hybrid DFT (HSE06) run on InGeSe3 (R-3) finished: computed VBM–CBM gap = 1.49 eV
HSE06+D3 run on KSnSb (potassium tin antimonide) (P6_3mc) finished: computed VBM–CBM gap = 0.82 eV [experiment: optical gap 0.54 eV (from a Tauc plot for an indirect gap, at an unstated temperature, by diffuse reflectance)]
DD-RSH-CAM with spin-orbit coupling run on MgZnS2 (magnesium zinc sulfide) (P-4m2) finished: computed VBM–CBM gap = 4.71 eV
hybrid DFT (HSE06) run on Sr2CaTi3O9 (strontium calcium titanium oxide) (P4/mmm) finished: computed VBM–CBM gap = 3.38 eV
DFT (r2SCAN) run on Ba-Ga-Sn compound Ba2GaSn3 (P3m1) finished: computed VBM–CBM gap = 0.00 eV
hybrid DFT (HSE06) run on BiSbTeSe2 (R3m) finished: computed VBM–CBM gap = 0.90 eV [experiment: BiSbTeSe2 (alloy, R-3m): band gap 0.26 eV (5 K, onset of infrared transmittance)]
hybrid DFT (HSE06) run on InP3O9 (Cc) finished: computed VBM–CBM gap = 6.62 eV [experiment: InP3O9 (phase not stated): band gap 5.6 eV]
PBE0 run on quicklime (Pm-3m) finished: computed VBM–CBM gap = 5.22 eV [experiment: CaO (Fm-3m): band gap 7.0 eV]